Calculated properties

At the r2SCAN+U level, LiCuPdF6 (Pc) shows a volume of 11.3 Å^3/atom.
In the lab, NaBa4Al2B8O18Br3 (P42nm) shows a volume of 13.98 Å³/atom (296 K, diffraction). According to r²SCAN, NaBa4Al2B8O18Br3 (P42nm) has a volume of 14.3 Å^3/atom.
At the r²SCAN level, MoYN3 (Cmcm, no. 63) shows a volume of 13.5 Å^3/atom.
According to r²SCAN, FeAt3O9 (P63, no. 173) has a volume of 14.1 Å^3/atom.
At the r2SCAN+rVV10 level, C10H12IN3 (P-1, no. 2) shows a volume of 10.6 Å^3/atom.
At the r2SCAN+rVV10 level, CaFrPS4 (P21/m, no. 11) shows a volume of 27.3 Å^3/atom.
According to r2SCAN+U, PuLiK2Cl5 (Cmc21, no. 36) has a volume of 27.7 Å^3/atom.
At the r²SCAN level, Ti3SbN (C2/m, no. 12) shows a volume of 15.2 Å^3/atom.
At the r2SCAN+rVV10 level, RbCs2H3 (I4/mmm, no. 139) shows a volume of 29.5 Å^3/atom.
At the r2SCAN+rVV10 level, Ba6AsSe2I3 (C2/m) shows a volume of 39.3 Å^3/atom.
According to r2SCAN+rVV10, La2PTe (R-3m, no. 166) has a volume of 30.5 Å^3/atom.
At the r2SCAN+U+rVV10 level, NiAg5Br8 (Immm, no. 71) shows a volume of 25.0 Å^3/atom.
In experiments on C5H8O3S2 (P21/c), the volume is 11.37 Å³/atom (150 K, diffraction). At the r2SCAN+rVV10 level, C5H8O3S2 (P21/c, no. 14) shows a volume of 10.7 Å^3/atom.
At the r²SCAN level, MgSc2HfO6 (R3) shows a volume of 11.6 Å^3/atom.
According to r²SCAN, Cu2ThSrGe2 (P-3m1, no. 164) has a volume of 22.0 Å^3/atom.
According to r2SCAN+rVV10, C10H12N4O (P2/c, no. 13) has a volume of 9.0 Å^3/atom.
At the r²SCAN level, Ag6Au5 (C2/m) shows a volume of 18.1 Å^3/atom.
According to r²SCAN, Mg12Ag6Al (R-3) has a volume of 19.2 Å^3/atom.
At the r²SCAN level, CuNi3Hf4 (Pmm2, no. 25) shows a volume of 16.2 Å^3/atom.
According to r2SCAN+U, CrPaTiO6 (P-31c) has a volume of 11.6 Å^3/atom.
According to r²SCAN, DyTb2Na3S6 (C2/m, no. 12) has a volume of 22.7 Å^3/atom.
At the r2SCAN+rVV10 level, K2CaI2Br2 (Immm) shows a volume of 36.3 Å^3/atom.
At the r²SCAN level, CuYBaO3 (Cmcm, no. 63) shows a volume of 17.0 Å^3/atom.
According to r2SCAN+U, RhCu2TeO6 (P-1, no. 2) has a volume of 12.3 Å^3/atom.